Simulation summary

trigonal Cr2GeTe6 (P-31m)
functional: r2SCAN+rVV10
DOS at E_F with SOC: 0.40 per eV per atom

CaAl2Si3O10·3H2O (Cc)
functional: DFT (r2SCAN)
main component V_zz of the EFG tensor at Ca: 1.54 ×10²¹ V/m²
calcium electric field gradient (EFG) asymmetry parameter: 0.94
modulus of the calcium nuclear quadrupole coupling e²Qq/h: 1.52 MHz
highest Ca NQR frequency: 0.294 MHz

gamma-Al4Cu9
functional: DFT (r2SCAN)
volume per atom: 12.3 Å³/atom

triclinic UC10O2N2H10Cl4 (P-1)
functional: r2SCAN+rVV10
volume per atom: 12.6 Å³/atom
lab value: volume 13.16 Å³/atom (298 K, diffraction)

orthorhombic Bi2KPb2Rb (Imm2)
functional: r2SCAN+rVV10
mean atoms-in-molecules (AIM) basin volume for Rb: 29.5 Å^3
mean atoms-in-molecules (AIM) basin volume for K: 24.4 Å^3
mean atoms-in-molecules (AIM) basin volume for Pb: 38.9 Å^3
mean atoms-in-molecules (AIM) basin volume for Bi: 44.0 Å^3

monoclinic IrRh5 (C2/m)
functional: DFT (r2SCAN)
density of states at the Fermi level: 1.16 per eV per atom

rhombohedral Cs3Ir2O6 (R-3)
functional: hybrid DFT (HSE06)
calculated minimum vertical gap between the valence and conduction bands: 1.22 eV

monoclinic Fe3IrSi4Sr4 (Pm)
functional: r2SCAN+rVV10
mean atoms-in-molecules (AIM) basin volume for Sr: 25.3 Å^3
mean atoms-in-molecules (AIM) basin volume for Fe: 13.9 Å^3
mean atoms-in-molecules (AIM) basin volume for Ir: 24.4 Å^3
mean atoms-in-molecules (AIM) basin volume for Si: 29.5 Å^3

Sr2Au3InAl4 (P-4m2)
functional: DFT (r2SCAN)
L*: 82
redness (a*): 0.00
CIELAB b* (+ yellow, − blue): 9
chroma in the CIE L*a*b* colour space: 9

monoclinic C10H4O9Sr2 (C2/c)
functional: r2SCAN+rVV10
volume per atom: 10.5 Å³/atom

rhombohedral Ti2W5 (R-3m)
functional: DFT (r2SCAN)
volume per atom: 15.8 Å³/atom

triclinic B2NiO6V (P-1)
functional: r2SCAN+U
n(O 2p) per atom summed over filled states: 5.0
occupied O 2p band center relative to the valence band maximum: -4.01 eV

YRuIrGe2 (I-4m2), 193Ir Mössbauer spectrum
functional: DFT (r2SCAN)
isomer shift (IS) at the Ir site relative to Ir metal: -0.49 mm/s

La3AsS6 (Cmc21)
functional: hybrid DFT (HSE06)
calculated minimum vertical gap between the valence and conduction bands: 2.79 eV
calculated energy gap including spin-orbit interaction: 2.62 eV

PdSn2 (Fm-3m)
functional: DFT (r2SCAN)
rigidity modulus: 24.4 GPa
elastic modulus: 67.3 GPa
Poisson coefficient: 0.38
density ρ: 8.39 g/cm3
bulk modulus: 90.5 GPa
universal anisotropy index (5G_V/G_R + K_V/K_R − 6): 0.00

rhombohedral Mg3O4Zn (R-3m)
functional: DFT (r2SCAN)
∂E_g/∂p: 42.7 meV/GPa
calculated hydrostatic deformation potential of the gap (dE_g/dlnV): -7.38 eV
calculated V(∂E_g^dir/∂V): -7.37 eV
bulk modulus: 173 GPa

orthorhombic B6Rh8Sr3 (Fmmm)
functional: DFT (r2SCAN)
Rh–B nearest-neighbor distance: 2.14 angstrom
Sr–B nearest-neighbor distance: 3.02 angstrom
NN Sr–Sr separation: 3.13 angstrom

CaAu2Ga2 (I4/mmm)
functional: DFT (r2SCAN)
modulus of the gallium nuclear quadrupole coupling e²Qq/h: 11.1 MHz
highest Ga NQR frequency: 5.55 MHz

orthorhombic Al3Si4Sr2 (Cmce)
functional: DFT (r2SCAN)
main component V_zz of the EFG tensor at Sr: 1.46 ×10²¹ V/m²
strontium electric field gradient (EFG) asymmetry parameter: 0.57
modulus of the strontium nuclear quadrupole coupling e²Qq/h: 10.8 MHz
highest Sr NQR frequency: 1.74 MHz

orthorhombic B4Nb3 (Immm)
functional: DFT (r2SCAN)
ε_2^inter(0.5 eV): 56
ε_2^inter(0.75 eV): 43
ε_2^inter(1 eV): 29
ε_2^inter(1.25 eV): 25
ε_2^inter(1.5 eV): 22
ε_2^inter(2 eV): 18

Rb2CeInBr6 (P21/c)
functional: r2SCAN+U
saturation magnetization: 0.029 T

orthorhombic AgBi2F11 (Ibam)
functional: hybrid DFT (HSE06)
calculated E_gap: 0.19 eV

orthorhombic Cs2HfS3 (Cmcm)
functional: r2SCAN+rVV10
volume per atom: 32.8 Å³/atom

tetragonal BaCu2Ge2 (P4/nmm)
functional: DFT (r2SCAN)
PDOS(E_F) of barium 5d orbitals per eV per atom of Ba: 0.52
PDOS(E_F) of copper 3d orbitals per eV per atom of Cu: 0.17
PDOS(E_F) of germanium 4s orbitals per eV per atom of Ge: 0.056
PDOS(E_F) of germanium 4p orbitals per eV per atom of Ge: 0.63